DFT-PBEsol gives Ti3VCrN5 [R3m] a length of lattice vector a of 2.954 Å, a unit-cell parameter c of 35.45 Å, a density ρ of 5.887 g/cm3, an avg. NN distance r<sub>NN</sub> of 2.065 Å, a shortest Ti–X distance (X in the first shell) of 2.083 Å and a d<sub>max</sub> from Ti to its first coordination shell of 2.102 Å.
DFT-r2SCAN predicts that tetragonal LaO<sub>2</sub> [I4<sub>1</sub>/amd] (remark: doubtful: a missing or small moment may come from starting with too little spin, or none) has a formation energy from the elements of -2.6 eV atom⁻¹.
DFT-PBEsol gives rhombohedral Sc<sub>2</sub>InN [R-3m] (-1% uniaxial deformation along [0001]) a density of states N(E) averaged over approximately E<sub>F</sub> ± 0.2 eV of 0.521 states/eV per atom, an average electron speed at the Fermi level of 4.432 10⁵ m/s, an E(ε) − E(0) of 1.112 meV atom⁻¹ and a stress along the uniaxial loading direction (positive for tension) of -1.991 GPa.
DFT-HSE06 gives monoclinic Y<sub>2</sub>Mn<sub>2</sub>Ga<sub>2</sub>Ge [C2/m] a calculated energy gap of 0.0 eV.
DFT-PBEsol predicts that Al2W3O12 [Pbcn] has a formation energy from the elements of -2.4 eV atom⁻¹.
PET-OMat-S (machine-learned potential) predicts that rhombohedral GeSi<sub>8</sub>C [R3m] has a shear modulus (VRH average) of 56.89 GPa, a VRH Young's modulus of 140.9 GPa, a single-crystal elastic constant C11 of 158.4 GPa, a single-crystal elastic constant C12 of 52.81 GPa, a single-crystal elastic constant C13 of 45.87 GPa and a single-crystal elastic constant C33 of 207.6 GPa.
N12 gives orthorhombic Au<sub>2</sub>CuAgIn<sub>4</sub>Te<sub>8</sub> [Amm2] (biaxially strained by +2% in the (001) plane) an E(ε) − E(0) of 3.293 meV atom⁻¹ and a half-trace of the in-plane stress tensor (compression negative) of 0.854 GPa.
DFT-r2SCAN predicts that monoclinic CdC<sub>2</sub>N<sub>2</sub>S<sub>2</sub> [C2/c] has an average volume per atom of 19 A^3/atom.
DFT-PBEsol predicts that orthorhombic MgMnO<sub>3</sub> [Cmcm] (remark: not the ground state) has a formation energy from the elements of -2.0 eV atom⁻¹.
DFT-PBEsol gives trigonal LaOsSbO<sub>6</sub> [P312] a total magnetic moment per atom of 0.2 μB per atom.
DFT-HSE06 gives L12 ScIr<sub>3</sub> [Pm-3m] (under an applied pressure of 2 GPa) a compression modulus of 280 GPa.
r2SCAN+rVV10 gives monoclinic C<sub>5</sub>FeO<sub>5</sub> [C2/c] (remark: doubtful) a hole effective mass m<sub>h</sub>* harmonically averaged over directions of 5.971 m_e.
DFT-r2SCAN gives marcasite FeS2 [Pnnm] a length of lattice vector a of 4.428 Å, a lattice constant b of 5.401 Å, a unit-cell parameter c of 3.380 Å, a density ρ of 4.929 g/cm3, an avg. NN distance r<sub>NN</sub> of 2.213 Å and a shortest Fe–X distance (X in the first shell) of 2.227 Å. As measured, it has a = 4.447, b = 5.429, c = 3.385 Å (marcasite, single crystal, 160 K, Pnnm setting, single-crystal X-ray diffraction, on the paper's own axes) and a density of 4.9 g/cm³ (marcasite).
vdW-DF3-opt2 predicts that monoclinic C<sub>2</sub>H<sub>6</sub>Hg [P2<sub>1</sub>/c] has an average volume per atom of 11 A^3/atom.
rVV10 predicts that orthorhombic C<sub>13</sub>H<sub>6</sub>F<sub>3</sub>I<sub>2</sub>N [P2<sub>1</sub>2<sub>1</sub>2<sub>1</sub>] (under an applied pressure of 2 GPa) has a hole effective mass m<sub>h</sub>* harmonically averaged over directions of 1.390 m_e.
DFT-r2SCAN predicts that orthorhombic Tl<sub>3</sub>GaAlSb<sub>5</sub> [Imm2] has a density ρ of 6.462 g/cm3, an avg. NN distance r<sub>NN</sub> of 2.770 Å, a length of lattice vector a of 4.564 Å, a lattice constant b of 4.565 Å, a unit-cell parameter c of 32.53 Å and a mean Tl-site bond distance (CN = 4) of 2.870 Å.
DFT-r2SCAN gives Fe2Pd8Ni [C2/m] an average volume per atom of 14 A^3/atom.
rVV10 gives C12F8N4S2 [C2/m] (remark: doubtful) an effective mass of electrons of 1.92 m_e.
PET-MAD-S 1.6 (machine-learned potential) predicts that orthorhombic TiIr<sub>2</sub> [Pnma] has a formation energy from the elements of -0.8 eV atom⁻¹.
PET-OMat-S (machine-learned potential) predicts that Zr3B4 [Immm] (remark: without LO-TO splitting) has a highest optical phonon frequency at Γ of 677 cm^-1.
GW (G0W0@PBE) predicts that B1 RbCl has a calculated lowest direct bandgap of 7.842 eV. When RbCl (Fm-3m) is measured, the band gap is 8.5 eV.
DFT-HSE06 gives monoclinic Au<sub>3</sub>GaSbBi [P2<sub>1</sub>/m] (cell parameters taken from Au<sub>3</sub>InSbBi) a calculated energy gap of 0.0 eV.
PET-OMat-S (machine-learned potential) gives Zr2Co3NiSi4 [C222] a compression modulus of 169 GPa.
MS0 gives hexagonal Cr<sub>3</sub>AlN<sub>2</sub> [P6<sub>3</sub>/mmc] (cell parameters taken from Ti<sub>3</sub>AlN<sub>2</sub>) a total magnetic moment per atom of 1.3 μB per atom.